{"compound": "MgHgMo2N4", "space_group": "No. 164", "method": "r2SCAN", "computed bandgap energy [eV]": 0.00}
{"compound": "Pd5Ga", "space_group": "P-62m", "method": "HSE06", "computed bandgap energy [eV]": 0.00}
{"compound": "InGa3N4", "space_group": "No. 160", "system": "shear strain of +1.5% between the [1-100] and [11-20] directions", "method": "rVV10", "computed bandgap energy [eV]": 0.49, "measured": "In0.25Ga0.75N (alloy, wurtzite, P63mc): band gap 2.71 eV (film, spectroscopic ellipsometry)"}
{"compound": "RbIn4I5", "space_group": "No. 87", "system": "+1.5% (001) biaxial strain", "method": "HSE06", "computed bandgap energy [eV]": 2.50}
{"compound": "LaNbSi3", "space_group": "P63/mmc", "method": "r2SCAN", "computed bandgap energy [eV]": 0.00}
{"compound": "Ba4TeSeH4", "space_group": "No. 65", "method": "SCAN+rVV10", "computed bandgap energy [eV]": 2.19}
{"compound": "CaIn2O4", "space_group": "Fd-3m", "system": "-1.2% biaxial strain in the (001) plane", "method": "WC", "computed bandgap energy [eV]": 2.06, "measured": "unstrained CaIn2O4 (orthorhombic, Pnma): band gap 3.88 eV (powder, diffuse reflectance)"}
{"compound": "Ru4ZrGe3", "space_group": "No. 229", "method": "HSEsol", "computed bandgap energy [eV]": 0.00}
{"compound": "ErFe2Si2", "space_group": "No. 139", "system": "-2% (001) biaxial strain", "method": "r2SCAN", "remark": "doubtful: it relaxed to a cell whose proportions differ from the given one's by over 8%", "computed bandgap energy [eV]": 0.00}
{"compound": "PbGe", "space_group": "No. 25", "system": "in the unit cell of SnGe", "method": "HSE06", "computed bandgap energy [eV]": 0.00}
{"compound": "WCrMo", "space_group": "No. 42", "method": "HSEsol+SOC", "computed bandgap energy [eV]": 0.00}
{"compound": "AlB2-type YB2", "method": "HSE06", "computed bandgap energy [eV]": 0.00, "measured": "band gap 0 eV (metallic, no gap)"}
{"compound": "LaAuSe2", "space_group": "No. 12", "method": "HSE06", "computed bandgap energy [eV]": 1.88}
{"compound": "Ga3AlN4", "space_group": "No. 156", "system": "-2.4% (0001) biaxial strain", "method": "HSE06", "computed bandgap energy [eV]": 3.73, "measured": "Ga3AlN4 (alloy, P63mc): band gap 3.95 eV (film, 106 nm, 300 K, spectroscopic ellipsometry)"}
{"compound": "MgZnSn2As4", "space_group": "No. 82", "system": "+2% equibiaxial strain in (100), other strain components zero", "method": "HSE06", "computed bandgap energy [eV]": 0.72}
{"compound": "Mg2AgPtSb2", "space_group": "No. 115", "method": "HSE06", "computed bandgap energy [eV]": 0.00}